When the Cd2SrP2 (0001) surface (space group P-3m1, no. 164) (thickness t = 14.6 Å) is calculated with HSE06@PBE, the computed band-gap energy is 1.38 eV. Experimentally, Cd2SrP2 (P-3m1) has a band gap of 1.29 eV (a direct gap, at 298 K, by photoluminescence, on a powder). When the TiSi (010) surface (space group Cmmm, no. 65) (thickness t = 6.2 Å) is calculated with DFT (PBEsol), the mean NN distance is 2.617 Å, the film thickness (nucleus to nucleus) is 4.116 Å and the shortest interatomic contact is 2.616 Å.